DFT results

With r2SCAN with independent particles and HSE06's gap, at long wavelengths, we obtain for CuZn$_{2}$GaTe$_{4}$ (I$\bar{4}$2m) an independent-particle birefringence Δn in the long-wavelength limit of 0.027 and a zero-frequency IPA refractive index n(0) of 2.89.
With r2SCAN with independent particles and HSE06's gap, at long wavelengths, we obtain for ordered CdSnAs$_{0.5}$P$_{1.5}$ (C2) an independent-particle birefringence Δn in the long-wavelength limit of 0.030 and a zero-frequency IPA refractive index n(0) of 3.25.
Calculations on CdSb$_{4}$Te$_{7}$ (P$\bar{3}$m1) with r2SCAN+D4 with independent particles and HSE06's gap, at long wavelengths yield an independent-particle birefringence Δn in the long-wavelength limit of 0.450 and a zero-frequency IPA refractive index n(0) of 5.54.
Calculations on KSbS$_{2}$ (C2/c) with r2SCAN with independent particles and HSE06's gap, at long wavelengths yield an independent-particle birefringence Δn in the long-wavelength limit of 0.507 and a zero-frequency IPA refractive index n(0) of 2.47.
Calculations on SbAs$_{3}$Te$_{6}$ (P2$_{1}$/m) with an independent-particle absorption spectrum (r2SCAN+rVV10, shifted to G0W0's gap) yield an independent-particle birefringence Δn in the long-wavelength limit of 1.249, a difference in optical absorption threshold between polarizations of 0.24 eV, a zero-frequency IPA refractive index n(0) of 5.04, an independent-particle electronic dielectric constant of 25.42, a theoretical maximum solar cell efficiency for a film 100 nm thick of 16.7 % and a calculated absorption onset relative to the band gap of 0.15 eV.
Calculations on CuAlGeSe$_{4}$ (I$\bar{4}$) with r2SCAN+rVV10 with independent particles and HSE06's gap, at long wavelengths yield an independent-particle birefringence Δn in the long-wavelength limit of 0.057 and a zero-frequency IPA refractive index n(0) of 2.78.
Calculations on InAlSeS2 (Cmc21) with r2SCAN+rVV10 with independent particles and HSE06's gap, at long wavelengths yield an independent-particle birefringence Δn in the long-wavelength limit of 0.069 and a zero-frequency IPA refractive index n(0) of 2.46.
With r2SCAN+U with independent particles and r2SCAN+U's gap, at long wavelengths, we obtain for CuB4O7 (Cmcm) an independent-particle birefringence Δn in the long-wavelength limit of 0.112 and a zero-frequency IPA refractive index n(0) of 1.84.
Calculations on ordered Mg$_{0.5}$Zn$_{0.5}$S (Pna2$_{1}$) with r2SCAN with independent particles and HSE06's gap, at long wavelengths yield an independent-particle birefringence Δn in the long-wavelength limit of 0.011 and a zero-frequency IPA refractive index n(0) of 2.12.
Calculations on Ruddlesden–Popper Sr$_{3}$V$_{2}$O$_{7}$ (I4/mmm) with r2SCAN+U with independent particles and r2SCAN+U's gap, at long wavelengths yield an independent-particle birefringence Δn in the long-wavelength limit of 0.172 and a zero-frequency IPA refractive index n(0) of 2.36.
Calculations on Cd5TeS4 (I-4) with r2SCAN with independent particles and HSE06's gap, at long wavelengths yield an independent-particle birefringence Δn in the long-wavelength limit of 0.002 and a zero-frequency IPA refractive index n(0) of 2.39.
Calculations on La$_{3}$GaSe$_{6}$ (Cmc2$_{1}$) with r2SCAN with independent particles and HSE06's gap, at long wavelengths yield an independent-particle birefringence Δn in the long-wavelength limit of 0.061 and a zero-frequency IPA refractive index n(0) of 2.56.
With r2SCAN with independent particles and HSE06's gap, at long wavelengths, we obtain for zinc molybdate (P$\bar{1}$) an independent-particle birefringence Δn in the long-wavelength limit of 0.021 and a zero-frequency IPA refractive index n(0) of 1.94.
Calculations on orthorhombic Gd$_{2}$TiO$_{5}$ with r2SCAN+U with independent particles and r2SCAN+U's gap, at long wavelengths yield an independent-particle birefringence Δn in the long-wavelength limit of 0.020 and a zero-frequency IPA refractive index n(0) of 2.11.
When CuAlS2 (I-42d) is measured, the refractive index is 2.4 (chalcopyrite). Calculations on chalcopyrite copper aluminum disulfide (I$\bar{4}$2d) with r2SCAN+rVV10 with independent particles and HSE06's gap, at long wavelengths yield an independent-particle birefringence Δn in the long-wavelength limit of 0.017 and a zero-frequency IPA refractive index n(0) of 2.38.
With r2SCAN+rVV10 with independent particles and HSE06's gap, at long wavelengths, we obtain for β-AgVO3 (Cm) an independent-particle birefringence Δn in the long-wavelength limit of 0.203 and a zero-frequency IPA refractive index n(0) of 2.50.
With r2SCAN+U with independent particles and r2SCAN+U's gap, at long wavelengths, we obtain for Ba$_{2}$Cr$_{2}$Ti$_{4}$O$_{13}$ (C2/m) an independent-particle birefringence Δn in the long-wavelength limit of 0.140 and a zero-frequency IPA refractive index n(0) of 2.25.
Calculations on Zn$_{3}$BeS$_{4}$ (I$\bar{4}$2m) with r2SCAN with independent particles and HSE06's gap, at long wavelengths yield an independent-particle birefringence Δn in the long-wavelength limit of 0.007 and a zero-frequency IPA refractive index n(0) of 2.28.
In the lab, CdSiP2 (I-42d) shows a size of the birefringence of 0.051 (at 2066 nm, 300 K, negative birefringence (ne < no)) and a refractive index of 3.11 (at 1064 nm, along c, quoted index for the pump beam). Calculations on cadmium silicon phosphide (I$\bar{4}$2d) with r2SCAN with independent particles and HSE06's gap, at long wavelengths yield an independent-particle birefringence Δn in the long-wavelength limit of 0.042 and a zero-frequency IPA refractive index n(0) of 3.02.
Calculations on Cd$_{2}$GeTe$_{4}$ (I$\bar{4}$) with r2SCAN with independent particles and HSE06's gap, at long wavelengths yield an independent-particle birefringence Δn in the long-wavelength limit of 0.040 and a zero-frequency IPA refractive index n(0) of 3.12.
With an independent-particle absorption spectrum (r2SCAN, shifted to HSE06's gap), we obtain for LiSrAs (Pnma) an independent-particle birefringence Δn in the long-wavelength limit of 0.036, a difference in optical absorption threshold between polarizations of 0.38 eV, a zero-frequency IPA refractive index n(0) of 2.75, an independent-particle electronic dielectric constant of 7.58, a theoretical maximum solar cell efficiency for a film 50 nm thick of 7.6 % and a calculated absorption onset relative to the band gap of 0.51 eV.
Calculations on InSiS$_{3}$ (P$\bar{3}$1m) with r2SCAN+rVV10 with independent particles and HSE06's gap, at long wavelengths yield an independent-particle birefringence Δn in the long-wavelength limit of 0.193 and a zero-frequency IPA refractive index n(0) of 2.54.
With r2SCAN+U with independent particles and r2SCAN+U's gap, at long wavelengths, we obtain for Ca$_{3}$Cr$_{2}$O$_{7}$ (Cmc2$_{1}$) an independent-particle birefringence Δn in the long-wavelength limit of 0.463 and a zero-frequency IPA refractive index n(0) of 2.67.
With an independent-particle absorption spectrum (r2SCAN+rVV10, shifted to G0W0's gap), we obtain for Sb$_{3}$AsTe$_{6}$ (P2$_{1}$/m) an independent-particle birefringence Δn in the long-wavelength limit of 1.073, a difference in optical absorption threshold between polarizations of 0.15 eV, a zero-frequency IPA refractive index n(0) of 5.20, an independent-particle electronic dielectric constant of 27.00, a theoretical maximum solar cell efficiency for a film 100 nm thick of 5.2 % and a calculated absorption onset relative to the band gap of 0.18 eV.